Calculated properties

Q: What does r²SCAN+SOC give for Si substituting for Al (next to 6 Al, 4 Cu and 4 Rh) in RhCu2Al3 (space group P4/mmm) (1 in 12)?
A: The substitution energy is 1.1 eV.

Q: What does MS-B86bl give for the (100) surface of Sc2CoAl4Ge2 (space group I4/mmm) (8.0 Å film)?
A: The density of states N(E) averaged over approximately EF ± 0.2 eV is 0.573 states/eV per atom.

Q: What does r²SCAN+D3(BJ)-ATM give for the (010) surface of Cs2SrZn2S4 (space group C2/m) (4.1 Å film)?
A: The surface energy is 0.5 J/m².

Task: estimate the HSE06 result for In4Al19GeAs4Sb20 (space group P3m1, #156).
Answer: calculated width of the largest electronic gap close to EF 0.352 eV and calculated highest occupied to lowest unoccupied eigenvalue gap 0.000 eV

Q: What does PBEsol give for a neutral Te-on-Sb antisite in a sheet of SnBiSbTe4 (supercell of 28 atoms)?
A: The workfunction is 4.5 eV.

Q: What does WC give for Pb substituting for Ti in L12 TiAl3 (space group Pm-3m) (25% Pb)?
A: The density of states N(E) averaged over approximately EF ± 0.4 eV is 0.502 states/eV per atom.

Task: estimate the SevenNet-l3i5+D3(BJ) (machine-learned potential) result for the MgGa2GeO6 (100) surface (space group C2/c, #15) (8.3 Å slab).
Answer: surface energy 0.4 J/m²

Task: estimate the HISS result for a sheet of In2Ga2Se3Te (space group Pm, #6) (3-layer stack).
Answer: calculated bandgap energy 1.7 eV

Task: estimate the PBEsol result for a sheet of Mo2SSeTe2 (remark: doubtful).
Answer: ionization potential (IP) 5.1 eV

Q: What does mBJ give for InAl7P4As4 (space group Pm)?
A: The calculated width of the largest electronic gap close to EF is 2.284 eV and the calculated highest occupied to lowest unoccupied eigenvalue gap is 2.284 eV.

Task: estimate the PET-MAD-S 1.6 (machine-learned potential) result for RhGa3 (space group P42/mnm, #136).
Answer: mean atomic volume 17 Å³/atom
As measured, RhGa3 (Cmc21) has a volume of 15.56 Å³/atom (diffraction).

Q: What does r2SCAN give for a Ge-for-Si substitution in Y2PtSi3 (space group P6/mmm, #191) (substituted fraction x = 1/12)?
A: The lattice constant a is 8.120 angstrom, the cell length c is 4.114 angstrom, the doped-site bond distance d_avg, averaged over the 3 nearest neighbours is 2.388 angstrom and the change in average atomic volume is 0.498 %.

Q: What does PBEsol give for an As-for-Sn substitution in SrIr2SnSb (space group P4/nmm, #129) (x_As = 25%)?
A: The density of states N(E) averaged over approximately EF ± 0.4 eV is 0.553 states/eV per atom.

Task: estimate the r2SCAN result for a neutral W-on-Pd antisite (site 4 of 5) in WMnPd14 (space group P4/mmm, #123) (vs. pure elements, 32 atoms/cell).
Answer: defect formation enthalpy ΔHf 0.4 eV

Q: What does PBEsol give for the CaAu2AgAl2 (11-20) surface (space group P-3m1, #164) (8.9 Å slab)?
A: The workfunction is 4.2 eV.

Task: estimate the HSE06 result for a N-for-C substitution in YRu2Zn2C (space group P4/mmm, #123) (substituted fraction x = 1/4).
Answer: density of states N(E) averaged over approximately EF ± 0.4 eV 0.295 states/eV per atom

Task: estimate the r²SCAN+D3(BJ)-ATM result for a C-for-N substitution (5-fold site) in Li4Sr3Ge2N6 (space group C2/m, #12) (substituted fraction x = 1/18).
Answer: substitution energy 3.0 eV

Q: What does vdW-DF2 give for Fe2P-type Pt2Ge?
A: The formation enthalpy is -0.2 eV atom⁻¹.

Task: estimate the PBEsol result for K4I3Cl (space group Pm-3m).
Answer: formation enthalpy -1.7 eV atom⁻¹

Task: estimate the PBEsol result for a neutral native Zn interstitial in SrMg4AgZn2 (space group R-3m, #166) (supercell of 32 atoms).
Answer: density of states N(E) averaged over approximately EF ± 0.4 eV 0.427 states/eV per atom

Q: What does mBEEF give for a neutral C-site vacancy in MgMnC2O6 (space group R-3, #148) (supercell of 40 atoms)?
A: The total spin magnetic moment of the cell is 16 μ_B and the largest local spin magnetic moment μ_spin is 4.496 μ_B.

Q: What does r2SCAN give for a Ti-for-W substitution in scheelite-type barium tungstate (space group I41/a, #88) (substituted fraction x = 1/8)?
A: The substitution energy is 3.4 eV.

Task: estimate the TM result for the TiGeN2O (010) surface (space group Cc, #9) (12.0 Å slab).
Answer: conduction band minimum below the vacuum level 3.2 eV

Task: estimate the r2SCAN result for an Au-for-Ge substitution in chalcopyrite magnesium germanium phosphide (substituted fraction x = 1/8).
Answer: substitution energy 2.5 eV

Q: What does r2SCAN give for the (010) surface of NiWO4 (space group P2/c) (5.6 Å film) (remark: not the ground state)?
A: The calculated bandgap energy is 2.1 eV.
In the lab, bulk NiWO4 (wolframite, P2/c) shows a band gap of 2.97 eV.

Q: What does MACE-MPA-0 (machine-learned potential) give for Sc4IrBi2 (space group I4/mcm)?
A: The lowest q = 0 optical phonon frequency ν_opt (minus sign if imaginary) is 50.76 cm⁻¹.

Q: What does TM give for LaPd (space group P21/m)?
A: The mean atomic volume is 25 Å³/atom.

Task: estimate the r2SCAN result for the Rh4Pt (101) surface (space group I4/m, #87) (9.7 Å slab).
Answer: density of states N(E) averaged over approximately EF ± 0.2 eV 1.511 states/eV per atom

Q: What does MS1 give for Ti4CuNiAl6 (space group P-3m1, #164) (remark: doubtful: it includes the strain energy of another functional's geometry)?
A: The formation enthalpy is -0.5 eV atom⁻¹.

Q: What does PBEsol give for the (110) surface of LaPdGa4 (space group Cmcm) (4.2 Å film)?
A: The workfunction is 3.7 eV.

Q: What does HSE06 give for the Pb3SnSe4 (110) surface (space group P4/mmm, #123) (6.1 Å slab)?
A: The average nearest-neighbor distance is 2.773 angstrom, the slab thickness between the outermost nuclei is 2.831 angstrom and the closest atom–atom distance is 2.691 angstrom.

Q: What does PBEsol give for Sn3Ge4Se2Te5 (space group Cm)?
A: The lattice constant a is 7.304 angstrom, the lattice parameter b is 4.217 angstrom and the cell length c is 24.45 angstrom.